First-principles data

When PbN₃Cl [P2₁/m, #11] is calculated with DFT (r2SCAN), the lattice constant a is 5.416 Å, the lattice constant b is 4.247 Å and the lattice constant c is 7.602 Å. We ran r2SCAN+D3(BJ) on Fe₃GeTe₂ [P6₃/mmc, #194] and found that its lattice constant a is 4.034 Å and its lattice constant c is 16.54 Å. Measurements on Fe3GeTe2 (P63/mmc) find a = 3.991, c = 16.33 Å (layered hexagonal). We ran DFT (r2SCAN) on Sb substituting for Nb (site 1 of 2) in Nb3CN2 [R32] (1 in 24) and found that its lattice constant a is 5.231 Å, its lattice constant c is 16.59 Å, its mean distance from the doped site to its 6 nearest neighbours is 2.334 Å and its change in volume per atom is 1.235 %. When RuNiGaAl [Pmmm, #47] is calculated with DFT (r2SCAN), the lattice constant a is 3.031 Å, the lattice constant b is 4.068 Å and the lattice constant c is 4.091 Å.